Simulation summary

crystal & symmetry & system & method & remark & result & experiment \\
\hline
ZrW$_3$O$_8$ & P1 & - & GGA-PBEsol & - & mass per unit volume 10.17 g/cm³; ⟨d$_{NN}$⟩ 2.029 Å; cell length a 4.750 Å; b-axis length 4.942 Å; c-axis lattice parameter 5.527 Å; ⟨d⟩ from the W site to its 7 NNs 2.071 Å & - \\
CaOsO2Se & P4/mmm & at 9 GPa & GGA-PBE & - & volume 15.5 Å3/atom & - \\
smithsonite (ZnCO$_3$) & - & biaxially strained by -3% in the (10$\bar{1}$0) plane & GGA-PBE & - & c-axis lattice parameter 14.79 Å; mass per unit volume 4.426 g/cm³; ⟨d$_{NN}$⟩ 1.448 Å; minimum first-shell coordination distance d$_{min}$ of Zn 2.070 Å; largest Zn–ligand distance in the first coordination shell 2.159 Å; out-of-plane strain normal to (10$\bar{1}$0) 2.420 % & unstrained ZnCO3 (smithsonite, R-3c): a = 4.66, c = 15.02 Å, density 4.4 g/cm³ \\
cubic perovskite CsSnI$_3$ & - & under uniaxial strain of +2% in the [001] direction, other dimensions fixed & GGA-PBEsol & doubtful & ΔE vs. the undeformed cell 2.322 meV/atom & - \\
Mg$_2$Mn$_3$AlS$_8$ & R$\bar{3}$m & keeping the Mg$_2$Mn$_3$AlSe$_8$ lattice & GGA-PBEsol & - & net magnetic moment μ 0.86 μB per atom & - \\
trigonal Te & P3$_1$21 & biaxially strained by -2% in the (0001) plane & CHGNet 0.3.0 (machine-learned potential) & doubtful: it relaxed to a cell whose proportions differ from the given one's by over 8% & ΔE vs. the undeformed cell 1.390 meV/atom; mean biaxial stress (tension positive) -0.263 GPa & - \\
ZnHgSeTe & R3m & - & Stillinger-Weber (force field) & - & volume 27.7 Å3/atom & - \\
CdNiCl$_4$ & I$\bar{4}$ & - & PBE+U & - & net magnetic moment μ 0.33 μB per atom & - \\
corundum-type In$_2$O$_3$ & - & +3% shear deformation between [1$\bar{1}$00] and [0001] & GGA-PBEsol & doubtful & mean electronic dielectric constant ε$_∞$ 5.157; polarization-averaged long-wavelength refractive index 2.271 & unstrained In2O3 (Ia-3): electronic permittivity 4.08 (single crystal), refractive index 2.1 \\
KMgAs & P63mc & - & AM05 & - & ΔH$_f$ -0.48 eV per atom & - \\
GaSb-I & - & biaxially strained by -1.5% in the (111) plane & mBJ & - & calculated energy band gap 0.62 eV & unstrained GaSb (zincblende, F-43m): band gap 0.73 eV (300 K) \\
ZrCoP & F$\bar{4}$3m & - & MACE-MPA-0 (machine-learned potential) & - & volume 15.4 Å3/atom & - \\
fluorite-type CoSi$_2$ & Fm$\bar{3}$m & - & GGA-PBE & - & ΔH$_f$ -0.38 eV per atom & formation enthalpy -102.8 kJ/mol \\
Rb$_2$MnSnO$_3$ & Pnma & - & r2SCAN meta-GGA & - & maximum atom-resolved spin moment 4.340 μB & - \\
SiSn & Imm2 & - & GGA-PBEsol & - & cell length a 4.195 Å; b-axis length 4.247 Å; c-axis lattice parameter 18.00 Å; mass per unit volume 4.561 g/cm³; ⟨d$_{NN}$⟩ 2.536 Å; minimum first-shell coordination distance d$_{min}$ of Sn 2.584 Å & - \\
AgIn & P3m1 & - & PW91 & - & DOS within ~0.2 eV of E$_F$ 0.341 states/eV per atom; mean Fermi velocity ⟨v$_F$⟩ 10.14 10⁵ m/s & - \\
Pd$_2$InSb & Pmma & biaxially strained by -2% in the (010) plane & GGA-PBE & - & cell length a 5.514 Å; b-axis length 4.273 Å; c-axis lattice parameter 6.966 Å; mass per unit volume 9.095 g/cm³; ⟨d$_{NN}$⟩ 2.742 Å; minimum first-shell coordination distance d$_{min}$ of Sb 2.725 Å & - \\
MgSeO$_4$ & Cmcm & - & GGA-PBEsol & - & ΔH$_f$ -1.48 eV per atom & MgSeO4 (phase not stated): formation enthalpy -968.51 kJ/mol (298 K) \\
thiospinel CuCo$_2$S$_4$ & - & - & GGA-PBEsol & - & volume 14.5 Å3/atom & volume 15.14 Å³/atom (diffraction) \\
BaCaMn$_2$O$_6$ & Fm$\bar{3}$m & - & GGA-PBEsol & not the ground state; doubtful & DOS within ~0.2 eV of E$_F$ 0.327 states/eV per atom; spin polarization P close to the Fermi level 99.04 % & - \\
PbSiAs2 & R3m & - & GGA-PBEsol & doubtful & mean Fermi velocity ⟨v$_F$⟩ 6.599 10⁵ m/s & - \\
Mg$_3$Al$_2$N$_4$ & C2/c & uniaxial strain ε = -1.2% along [100] & revTPSS & - & electron effective mass 0.27 m_e & - \\
ZrWO5 & I4mm & - & GGA-PBEsol & - & volume 19.3 Å3/atom & - \\
high quartz (SiO$_2$) & - & - & HSE06@PBE & - & calculated energy band gap 7.53 eV & SiO2 (P3221): optical gap 9.65 eV (low-loss EELS onset) \\
Ga$_3$Al$_2$P$_5$ & R3m & - & GGA-PBEsol & doubtful: it includes the strain energy of another functional's geometry & ΔH$_f$ -0.47 eV per atom & - \\
4H-SiC & P6$_3$mc & biaxially strained by +1.5% in the (0001) plane & PBE+D3 & - & orientationally averaged effective hole mass (harmonic average) 0.532 m_e & unstrained SiC (4H, P63mc): hole mass 1 m_e (300 K) \\
Cd3SeTe2 & C222 & -4.5% biaxial strain in the (100) plane & GGA-PBE & - & DOS within ~0.2 eV of E$_F$ 0.008 states/eV per atom; ΔE vs. the undeformed cell 25.64 meV/atom; mean biaxial stress (tension positive) -2.970 GPa & - \\
corundum-type Ti$_2$O$_3$ & - & uniaxial strain ε = -0.5% along [11$\bar{2}$0] & GGA-PBE & doubtful: the cell may not be fully relaxed & c-axis lattice parameter 14.05 Å; minimum first-shell coordination distance d$_{min}$ of O 2.018 Å; largest O–ligand distance in the first coordination shell 2.081 Å; mean ε$_{trans}$ 0.183 % & unstrained Ti2O3 (corundum, R-3c): a = 5.149, c = 13.642 Å (298 K) \\
Cd4SSeTe2 & Pm & - & PET-MAD-S 1.6 (machine-learned potential) & - & isotropic shear modulus μ (Hill approximation) 12.90 GPa; Young's modulus (Voigt–Reuss–Hill average) 35.25 GPa & - \\
Si$_5$Ge$_4$Sn & R3m & external pressure of 4 GPa & r2SCAN meta-GGA & - & DOS within ~0.2 eV of E$_F$ 0.081 states/eV per atom & - \\
Cd$_3$S$_2$Te & P3m1 & - & PET-OMAD-S (machine-learned potential) & - & volume 27.6 Å3/atom & - \\
Al$_2$PSb & F$\bar{4}$3m & - & GGA-PBE & - & mass per unit volume 3.393 g/cm³; ⟨d$_{NN}$⟩ 2.485 Å; cell length a 11.74 Å & - \\